First-principles data

germanium monosulfide in P42/mnm, #136 by r2SCAN → hole effective mass mh* in the (001) plane 0.17 mₑ, c-axis hole effective mass 0.087 mₑ [measured: GeS (orthorhombic layered, Pnma): hole mass = 2.44 m_e (along c, 77 K, ARPES)]
Sm3CBr5 in P-1 by r2SCAN+rVV10 → hole effective mass mh* at 12° from [010] 0.40 mₑ, hole effective mass at 21° from the c* axis 2.4 mₑ, valence-band hole effective mass at an angle of 6° to the reciprocal axis a* 6.8 mₑ
C8H8N2Na2O14U in P-1, #2 by r2SCAN+U → effective hole mass along a direction 4° from the a axis 9.0 mₑ, hole effective mass at 6° from the normal to the ac plane 41 mₑ
KPrCr2O8 in P-3m1, #164 by r2SCAN → hole effective mass mh* in the (001) plane 2.8 mₑ
W2(HPO4)3(PO4) in P1, #1 by r2SCAN+U → hole effective mass along a direction 13° from [110] 4.9 mₑ, hole effective mass along a direction 13° from [101] 17 mₑ, hole effective mass along a direction 13° from [1−1−1] 34 mₑ
Ca3Si2O6(OH)2·2H2O in Cc by r2SCAN → hole effective mass along the b axis 2.1 mₑ, hole effective mass at 13° from the c* axis 6.2 mₑ, effective hole mass along a direction 13° from the a axis 42 mₑ
TiVSe2I2 in Imm2 by r2SCAN+rVV10 → a-axis hole effective mass 3.0 mₑ, hole effective mass along the b axis 7.9 mₑ
NiVAsO6 in P-31c, #163 by r2SCAN+U → hole effective mass mh* in the (001) plane 4.5 mₑ, c-axis hole effective mass 2.9 mₑ
AgMn2Cl8 in P-1 by r2SCAN+U+rVV10 → hole effective mass along a direction 20° from [10−1] 3.4 mₑ, hole effective mass at 6° from the normal to the ac plane 24 mₑ
MnPt3O6 in Cmmm by r2SCAN+U → c-axis hole effective mass 0.28 mₑ, hole effective mass along the b axis 34 mₑ
Ca5AgO6 in C2/m, #12 by r2SCAN → effective hole mass mh parallel to [10−1] 0.84 mₑ, effective hole mass mh parallel to [101] 19 mₑ, hole effective mass along the b axis 28 mₑ
C3H10Cl5Hg2N in P-1, #2 by r2SCAN+rVV10 → hole effective mass along a direction 11° from [111] 4.0 mₑ, effective hole mass along a direction 22° from the a axis 5.9 mₑ, hole effective mass along a direction 10° from [1−11] 15 mₑ
Tl2PdPt3S6 in P-3m1 by r2SCAN → hole effective mass mh* in the (001) plane 0.64 mₑ, c-axis hole effective mass 0.27 mₑ
KV2IO8 in C2/m, #12 by r2SCAN → hole effective mass along the b axis 1.8 mₑ, valence-band hole effective mass at an angle of 9° to the reciprocal axis a* 2.5 mₑ, hole effective mass mh* at 9° from [001] 7.0 mₑ
K3Li2PdF9 in P-3m1 by r2SCAN → hole effective mass mh* in the (001) plane 3.4 mₑ
Li4VO4F in Cc, #9 by r2SCAN → c-axis hole effective mass 6.3 mₑ, hole effective mass along the b axis 11 mₑ, a-axis hole effective mass 17 mₑ
CrAt2 in C2/m, #12 by r2SCAN+rVV10 → hole effective mass along a direction 8° from [10−1] 1.2 mₑ, hole effective mass along a direction 8° from [101] 3.6 mₑ, hole effective mass along the b axis 4.6 mₑ
CdBeTe2 in P-4m2, #115 by r2SCAN+rVV10 → hole effective mass mh* in the (001) plane 0.40 mₑ, c-axis hole effective mass 0.54 mₑ
GdMoO4Br in P-1, #2 by r2SCAN → a-axis hole effective mass 0.42 mₑ
C10H8Br2N2Zn in C2/c, #15 by r2SCAN+rVV10 → c-axis hole effective mass 0.51 mₑ, hole effective mass along the b axis 26 mₑ, hole effective mass perpendicular to the bc plane 42 mₑ
K2RuBr6 in C2/m by r2SCAN+rVV10 → hole effective mass along the b axis 1.8 mₑ
K2Ag2ZrSe4 in C222, #21 by r2SCAN+rVV10 → hole effective mass along the b axis 0.64 mₑ, a-axis hole effective mass 1.3 mₑ, c-axis hole effective mass 1.3 mₑ
potassium tetrasilicate in P-1, #2 by r2SCAN → effective hole mass mh parallel to [1−10] 8.0 mₑ, effective hole mass along a direction 29° from the a axis 28 mₑ
NaTlFeBr5 in C2/c, #15 by r2SCAN+U+rVV10 → hole effective mass along the b axis 10 mₑ, valence-band hole effective mass at an angle of 16° to the reciprocal axis a* 12 mₑ, hole effective mass mh* at 16° from [001] 21 mₑ
BaInF6 in P2/c, #13 by r2SCAN → hole effective mass along a direction 11° from [10−1] 14 mₑ, hole effective mass along a direction 9° from [101] 27 mₑ
K3Sb7O9S3 in P63, #173 by r2SCAN → hole effective mass mh* in the (001) plane 13 mₑ, c-axis hole effective mass 2.4 mₑ
C16H11BrO2 in P-1, #2 by r2SCAN+rVV10 → hole effective mass along a direction 5° from [1−10] 2.3 mₑ, effective hole mass mh parallel to [110] 4.7 mₑ
C4H12Cu2F4N2O4 in C2/c by r2SCAN+rVV10 → hole effective mass along a direction 16° from [101] 3.4 mₑ, hole effective mass along the b axis 27 mₑ
MgFeF6 in P-1, #2 by r2SCAN+U → hole effective mass along a direction 7° from [1−11] 9.9 mₑ, hole effective mass along a direction 11° from [10−1] 35 mₑ
NaLi2Mg2SbO6 in C2/m, #12 by r2SCAN → c-axis hole effective mass 2.2 mₑ, hole effective mass perpendicular to the bc plane 5.9 mₑ, hole effective mass along the b axis 7.2 mₑ
CaBi2O4 in Cm by r2SCAN → hole effective mass along the b axis 1.0 mₑ
perovskite calcium zirconium sulfide by r2SCAN → hole effective mass along the b axis 0.26 mₑ, c-axis hole effective mass 0.86 mₑ, a-axis hole effective mass 1.4 mₑ